DFT results

Task: estimate the r2SCAN+U result for NaVTeO6 (No. 146).
Answer: volume 11.3 Å³/atom

Task: estimate the r2SCAN meta-GGA result for Rb3KNb4N8 (No. 19).
Answer: volume 19.0 Å³/atom

Task: estimate the r2SCAN meta-GGA result for Ca2MnCoSi2 (No. 115).
Answer: volume 19.4 Å³/atom

Task: estimate the r2SCAN+rVV10 result for BaPdSn3 (I4mm).
Answer: volume 26.9 Å³/atom

Q: What does r2SCAN meta-GGA give for EuCu4As2 (R-3m)?
A: The volume is 16.2 Å³/atom.
Experimentally, EuCu4As2 (R-3m) has a volume of 16.71 Å³/atom (diffraction).

Q: What does r2SCAN+rVV10 give for BaCa4Te5 (No. 139)?
A: The volume is 34.5 Å³/atom.

Task: estimate the r2SCAN+rVV10 result for Pt4H (No. 221).
Answer: volume 12.7 Å³/atom

Task: estimate the r2SCAN meta-GGA result for Y3Zr4Pd8 (No. 139).
Answer: volume 19.5 Å³/atom

Task: estimate the r2SCAN+rVV10 result for RbSnBr2Cl (No. 62).
Answer: volume 32.3 Å³/atom

Task: estimate the r2SCAN meta-GGA result for Ti2Nb4O2N5 (No. 164).
Answer: volume 10.7 Å³/atom

Task: estimate the r2SCAN meta-GGA result for RbNa2BO3 (No. 59).
Answer: volume 13.6 Å³/atom
Measurements on it find a volume of 13.81 Å³/atom (diffraction).

Task: estimate the r2SCAN meta-GGA result for SrAl6 (P42/mnm).
Answer: volume 20.3 Å³/atom

Q: What does r2SCAN meta-GGA give for La2RhCuPb (No. 26)?
A: The volume is 24.4 Å³/atom.

Task: estimate the r2SCAN meta-GGA result for Hf3In2N2 (No. 166).
Answer: volume 16.4 Å³/atom

Q: What does r2SCAN+rVV10 give for Li3BiHS4 (No. 187)?
A: The volume is 17.5 Å³/atom.

Q: What does r2SCAN meta-GGA give for Th3Pt4Cu4 (No. 71)?
A: The volume is 19.0 Å³/atom.

Q: What does r2SCAN meta-GGA give for HoNiSb (No. 216)?
A: The volume is 20.7 Å³/atom.
Measurements on HoNiSb (F-43m) find a volume of 20.46 Å³/atom (diffraction).

Q: What does r2SCAN meta-GGA give for ScCuSn (No. 186)?
A: The volume is 19.1 Å³/atom.

Task: estimate the r2SCAN meta-GGA result for TiCuGe2 (No. 139).
Answer: volume 15.0 Å³/atom

Task: estimate the r2SCAN meta-GGA result for BaLaAl4H (No. 156).
Answer: volume 24.1 Å³/atom

Task: estimate the r2SCAN meta-GGA result for Na2NiO2 (No. 71).
Answer: volume 12.1 Å³/atom
In the lab, Na2NiO2 (Cmc21) shows a volume of 11.84 Å³/atom (diffraction).

Task: estimate the DFT (PBE) result for SrBiTaO6 (No. 149).
Answer: volume 15.8 Å³/atom

Task: estimate the r2SCAN meta-GGA result for Li2MgGeO4 (No. 62).
Answer: volume 10.8 Å³/atom

Q: What does r2SCAN meta-GGA give for NaBa2VO5 (No. 62)?
A: The volume is 17.2 Å³/atom.

Q: What does DFT (PBE) give for NaW4P5 (No. 194)?
A: The volume is 15.9 Å³/atom.

Q: What does r2SCAN+rVV10 give for monoclinic ScOF?
A: The volume is 11.3 Å³/atom.
Measurements on it find a volume of 11.46 Å³/atom (diffraction).

Task: estimate the r2SCAN+rVV10 result for Y2GeI2 (No. 160).
Answer: volume 33.0 Å³/atom

Task: estimate the r2SCAN meta-GGA result for CsIn(SeO3)2 (No. 166).
Answer: volume 18.3 Å³/atom

Q: What does r2SCAN+rVV10 give for Ga3Al2Ge3Te4 (No. 31)?
A: The volume is 27.7 Å³/atom.

Q: What does HSE06+D3 give for Be2TeSe (No. 122)?
A: The volume is 18.7 Å³/atom.

Q: What does r2SCAN meta-GGA give for K2ZnSi2O6 (C2221)?
A: The volume is 14.2 Å³/atom.
In experiments on it, the volume is 14.29 Å³/atom (293 K, diffraction).

Q: What does r2SCAN+rVV10 give for Li2PbMoO6 (No. 146)?
A: The volume is 10.8 Å³/atom.